| compound | symmetry | system | method | volume [Å³ per atom] | experiment |
|---|---|---|---|---|---|
| orthorhombic Zn2Pd3CdMg2 | Immm, #71 | - | HISS | 15.8 | - |
| tetragonal Ni2B | I4/mcm, #140 | +2.4% uniaxial strain along [001] | HSE06 | 8.6 | unstrained Ni2B (I4/mcm): volume 8.82 Å³/atom (diffraction) |
| tetragonal InAg2BS4 | I-4, #82 | - | GGA-PBEsol | 19.6 | - |
| CuMg3Zn2 | Amm2 | - | PET-OMat-S (machine-learned potential) | 18.2 | - |
| rhombohedral Ba3SiSeS3O | R3m, #160 | - | MACE-MPA-0 (machine-learned potential) | 29.3 | - |
| rhombohedral Al3GaBP5 | R3m, #160 | - | GFN1-xTB (tight binding) | 19.8 | - |
| monoclinic AlIn3Sb2Te6 | C2/m, #12 | - | GGA-PBEsol | 29.6 | - |
| Ag10PtAu | Fmmm | - | GGA-PBEsol | 16.5 | - |
| orthorhombic CdSO4 | Cmcm, #63 | - | r²SCAN | 13.2 | CdSO4 (Pmn21): volume 12.12 Å³/atom (diffraction) |
| cubic HgTe | F-43m, #216 | - | LAK | 38.0 | volume 34.01 Å³/atom (diffraction) |
| tetragonal MnPdLaGe2 | I-4m2, #119 | - | GGA-PBEsol | 18.7 | - |
| monoclinic AuMgF4 | P2_1/c, #14 | - | MS1 | 12.8 | - |
| monoclinic Hf2MgN | C2/m, #12 | - | GGA-PBEsol | 16.9 | - |
| orthorhombic CdMg2Te2Se | Cmc2_1, #36 | - | PET-OMAD-S (machine-learned potential) | 31.3 | - |
| B19 PtTi | - | - | MACE-MPA-0 (machine-learned potential) | 15.6 | PtTi (Pm-3m): volume 16.26 Å³/atom (diffraction) |
| monoclinic In2CdCo6Sc3 | C2/m, #12 | - | GGA-PBEsol | 14.3 | - |